Benchmark for YbRhAl (Pnma)

Volume
- calculated, r2SCAN: 18.67 Å³/atom
- measured: 18.35 Å³/atom (293 K, diffraction)